Simulation summary

MACE-MPA-0 (machine-learned potential) run on SrCaTi2O6 [I-42m], -3.6% biaxial strain in the (001) plane finished: volume per atom = 11.4 Å^3/atom
PET-OMat-S (machine-learned potential) run on VTiSi2 [Pmmm] finished: volume per atom = 13.8 Å^3/atom
DFT (LDA) run on ScSb3Se3Te3 [Cm], at 3 GPa finished: volume per atom = 26.1 Å^3/atom
rev-vdW-DF2 run on ordered GeS0.8Se1.2 [P-3m1] finished: volume per atom = 21.7 Å^3/atom
SevenNet-0+D3(BJ) (machine-learned potential) run on ordered In0.5Ga0.25Al0.25P [R3m] finished: volume per atom = 22.7 Å^3/atom
DFT-PBEsol run on simple cubic tin finished: volume per atom = 28.0 Å^3/atom [expt.: Sn (I41/amd): volume 27.06 Å³/atom (298 K, diffraction)]
PET-MAD-S 1.6+D3(BJ) (machine-learned potential) run on TiSiC2 [P63mc], +1.6% biaxial strain in the (11-20) plane finished: volume per atom = 11.8 Å^3/atom
CHGNet 0.3.0 (machine-learned potential) run on ordered PbMgS1.75Se0.25 [Cm], +0.5% biaxial strain in the (100) plane (remark: doubtful: it relaxed to a cell whose proportions differ from the given one's by over 8%) finished: volume per atom = 28.0 Å^3/atom
rev-vdW-DF2 run on r-BN [R3m] finished: volume per atom = 8.8 Å^3/atom [expt.: BN (F-43m): volume 5.91 Å³/atom (diffraction)]
PET-OMat-S (machine-learned potential) run on Ni5Al3 [Cmmm], -2% biaxial strain in the (001) plane finished: volume per atom = 11.4 Å^3/atom
DFT-PBE run on SnGe2Te3 [P-3m1], +2% biaxial strain in the (0001) plane finished: volume per atom = 29.7 Å^3/atom
DFT-PBEsol run on zinc blende scandium nitride finished: volume per atom = 14.2 Å^3/atom [expt.: ScN (Fm-3m): volume 11.46 Å³/atom (diffraction)]
DFT-PBE run on ordered Ga0.5Al0.5Sb [P-4m2], +1% uniaxial strain along [110] finished: volume per atom = 30.2 Å^3/atom
DFT-PBEsol run on TiTaWN3 [Pm], at 3 GPa finished: volume per atom = 9.9 Å^3/atom
SevenNet-l3i5 (machine-learned potential) run on ordered GdSe0.5S0.5 [R-3m] finished: volume per atom = 23.5 Å^3/atom
DFT-PBEsol run on Y3Sc4N7 [R3m] finished: volume per atom = 12.5 Å^3/atom